Computed values

According to r²SCAN+rVV10, the (11-20) surface of CdIn4P4S (R3m) has a γ_surf of 0.80 J/m^2.
According to r²SCAN, C2Re2Ta (P63/mmc, #194) has a G-modulus of 220 GPa and a Young's modulus of 552 GPa.
At the r²SCAN level, Cl5CuK4 (C2/m, #12) shows a formation energy of -1.89 eV per atom.
According to HSE, bismuth telluride (P-3m1, #164) has a theoretical bandgap of 1.06 eV. When Bi2Te3 (rhombohedral tetradymite, R-3m) is measured, the band gap is 0.13 eV (earlier experiments).
According to r²SCAN, the (210) surface plane of GaMn (Pnma, #62) has an E_vac − E_F of 4.44 eV.
At the r²SCAN level, the (110) surface of MgSn2O5 (Cmcm) shows a γ_surf of 0.90 J/m^2.
According to DD-r²SCANH with spin-orbit coupling, Cu4HfTe4 (I-42m) has an E_g^dir − E_g (DD-r2SCANH) of 0.28 eV.
At the r²SCAN level, Ca3Se4Sn (P2/c, #13) shows an average volume per atom of 26.7 Å^3/atom.
According to r²SCAN, the (011) surface plane of Ge6La5Th3 (P1, #1) has a γ_surf of 1.07 J/m^2.
According to r²SCAN, the (10-12) surface of Bi6Sc5IrTe6O36 (P321) (remark: may be polar) has a γ_surf of 0.96 J/m^2.
At the r²SCAN+U level, KFeSi4O10 (P21212) shows a net magnetization of 0.00 μB/atom.
According to r²SCAN+rVV10, InGaTe2 (C2/c) has an average volume per atom of 33.1 Å^3/atom.
According to r²SCAN, the (100) surface of Cs6LiGa4NbS12 (C2) has a γ_surf of 0.23 J/m^2.
At the r²SCAN level, Ga9Ir6Y2 (P6/mmm, #191) shows a net magnetization of 0.00 μB/atom.
According to r²SCAN+U, scaled to measurement, CuMg3S5Y (Pnnm, #58) (ion: Mn2+) has a Mn²⁺ emission energy (r2SCAN+U) of 1.74 eV.
According to r²SCAN, Co2Pd2Pt (P4/mmm, #123) has a formation energy of -0.07 eV per atom.